First-principles data

Compound	Space group	Case	observed	Method	Remark	Result
K3Cl2Br	I4/mmm	-	-	TPSS	-	theoretical band gap 5.27 eV
C15 ZrMn2	Fd-3m	-	-	DFT-PBE	-	density of states within about 0.2 eV of the Fermi level 1.069 states/eV per atom; spin polarisation near the Fermi level 40.95 %; largest spin moment on one atom 0.877 μB
BiSbTe3	-	sheet, +1.5% biaxial strain in its plane	-	DFT-PBEsol	-	ionization energy 5.23 eV
TaWMo2Se8	Pmm2, #25	-	-	r²SCAN+D3(BJ)	-	density of states within about 0.4 eV of the Fermi level 0.225 states/eV per atom
Ba2AgSb	Fm-3m	+1.12% shear strain between [110] and [001]	-	DFT-PBE	-	lowest optical phonon at the zone centre (negative if imaginary) 54.02 cm⁻¹
SnGeBi2Te5	P1, #1	P1 ordered phase, 44% dissimilar pairs	-	DFT-PBEsol	-	density 7.152 g/cm³; mean distance to the nearest neighbour 2.947 Å; lattice constant a 7.496 Å; lattice constant b 7.555 Å; lattice constant c 11.49 Å
famatinite Cu3SbS4	I-42m	+0.75% biaxial strain in the (001) plane	unstrained Cu3SbS4 (I-42m): volume = 19.55 Å³/atom (diffraction)	MACE-MPA-0 (machine-learned potential)	-	volume 20.0 Å³/atom
BaCrSb2	I4/mmm, #139	-0.8% strain applied along the [001] axis	-	DFT-PBEsol	-	mean transverse strain 0.309 %
wurtzite GaN	P63mc	-1.5% biaxial strain in the (0001) plane	unstrained GaN (wurtzite, P63mc): band gap = 3.4 eV (at Γ)	GW (G0W0 from PBE)	-	theoretical smallest direct gap 3.226 eV
Li2VSe2	Fmm2	+2% biaxial strain in the (001) plane	-	DFT-PBEsol	-	volume 20.7 Å³/atom
rock-salt lithium chloride	Fm-3m, #225	+2% strain along [111], no Poisson relaxation	-	PET-MAD-S 1.6 (machine-learned potential)	-	energy relative to the unstrained cell 1.451 meV/atom; uniaxial stress, positive in tension 1.359 GPa
CsCl-type TaMo	-	+1% (111) biaxial strain	-	DFT-PBE	without LO-TO splitting	top optical phonon 221 cm-1
AgGeN	P6_3mc, #186	-	-	DFT-PBE	-	density of states within about 0.2 eV of the Fermi level 0.050 states/eV per atom
MgZn3O4	P3m1	+2.4% biaxial strain in the (0001) plane	Mg0.25Zn0.75O (alloy, wurtzite, P63mc): band gap = 3.8 eV (film, 300 K, optical absorption)	PBE0+D3(BJ)	-	theoretical smallest direct gap 3.512 eV
NbOCl3	P-421m	+1.2% uniaxial strain along [100]	unstrained NbOCl3 (P-421m): volume = 23.43 Å³/atom (diffraction)	r²SCAN+D3(BJ)	-	volume 23.0 Å³/atom
Y2OTe2	P-6m2, #187	-2% strain applied along the [0001] axis	-	DFT-PBE	-	energy relative to the unstrained cell 5.748 meV/atom; uniaxial stress, positive in tension -3.389 GPa
Sr2ZrRuO6	I4/m	+2.4% uniaxial strain along [001], other dimensions held	-	MACE-MPA-0 (machine-learned potential)	-	energy relative to the unstrained cell 6.757 meV/atom; uniaxial stress, positive in tension 6.476 GPa
molybdenum disulfide (MoS2)	-	2D sheet	-	DFT-PBE	-	ionization energy 5.95 eV
HfTaN2	Amm2, #38	-	-	DFT-r2SCAN	-	density of states within about 0.4 eV of the Fermi level 0.308 states/eV per atom
RuV3O8	Cmmm, #65	-	-	DFT-PBEsol	-	density of states within about 0.4 eV of the Fermi level 0.544 states/eV per atom; spin polarisation near the Fermi level 21.53 %
HfGeSi4N8	Pm, #6	+1.5% strain applied along the [010] axis	-	GFN1-xTB (tight binding)	-	energy relative to the unstrained cell 2.248 meV/atom; uniaxial stress, positive in tension 3.913 GPa
Zr3TiSnAl3	Pm, #6	using the Zr3TiGaAl3 cell parameters	-	DFT-PBEsol	doubtful	density of states at the Fermi level 0.584 states/eV per atom
Fe2IrGa	Fm-3m, #225	using the Fe2CoGa cell parameters	-	DFT-PBEsol	-	mean distance to the nearest neighbour 2.451 Å; mean distance from the Ir site to its 8 nearest neighbours 2.451 Å
BaCaF4	P4/mmm, #123	+3% (001) biaxial strain	-	DFT-r2SCAN	-	strain normal to the (001) plane -2.052 %
HfO2	P42/nmc	-	HfO2 (monoclinic, P21/c): highest zone-centre phonon = 774 cm⁻¹ (highest Raman-active mode, Raman spectroscopy)	CHGNet 0.3.0+D3(BJ) (machine-learned potential)	without LO-TO splitting	top optical phonon 636 cm-1
Pb2ZrSnO6	Amm2, #38	-	-	MACE-MPA-0 (machine-learned potential)	-	lowest optical phonon at the zone centre (negative if imaginary) -73.29 cm⁻¹
MnP-type NiSi	Pnma	-1% biaxial strain in the (100) plane	-	DFT-PBE	-	longest distance from Ni to its first shell of neighbours 2.708 Å; strain normal to the (100) plane 0.818 %
HfZrGe2O8	Pmm2	-	-	DFT-PBEsol	-	mean electron mass 0.25 m_e
TlBiI4	Cmmm, #65	-	-	PBE0@PBE	-	theoretical smallest direct gap 2.127 eV
gamma-silicon nitride	-	+2.4% (001) biaxial strain	unstrained Si3N4 (P63/m): volume = 10.39 Å³/atom (150 K, diffraction)	PET-OMat-S+D3(BJ) (machine-learned potential)	-	volume 8.5 Å³/atom
MgHg2ZnO4	Pmmm	at 16 GPa	-	BLYP	-	volume 12.0 Å³/atom
Th2ZnN3	Immm, #71	-	-	DFT-r2SCAN	-	volume 14.9 Å³/atom